DFT results

At the GLLB-SC level, vacancy-ordered double perovskite Cs2TeBr6 (Fm-3m) shows a computed minimum direct band gap of 3.712 eV.
At the MN12-SX level, tetragonal CTe2 (carbon ditelluride) (P4_2/mnm, #136) shows a computed minimum direct band gap of 2.083 eV.
According to PBE0@PBE, monoclinic BiAlB2O6 (C2, #5) (sheared by +3.38% between the [100] and [010] axes) has a computed minimum direct band gap of 6.694 eV.
According to HSE06 hybrid DFT, In3PAsSb (Pm) (-3.6% uniaxial strain along [100]) has a computed minimum direct band gap of 0.273 eV and an optical transition energy (median) of 3.867 eV.
According to MGGAC, triclinic C10H12N2O8S2 (P-1, #2) has a computed minimum direct band gap of 4.248 eV.
At the HSE06+D3 level, triclinic C9H8ClNO3 (P-1, #2) (under 3 GPa pressure) shows a computed minimum direct band gap of 4.179 eV.
According to SCAN, SiBi4Te7 (P-3m1) (at 4 GPa) has a computed minimum direct band gap of 0.153 eV.
According to r2SCAN+D3(BJ), monoclinic N (nitrogen) (C2/m, #12) (under 0.5 GPa pressure) has a computed minimum direct band gap of 7.759 eV. When N2 (Pa-3) is measured, the optical gap is 8.5 eV (film, 6 K, VUV absorption).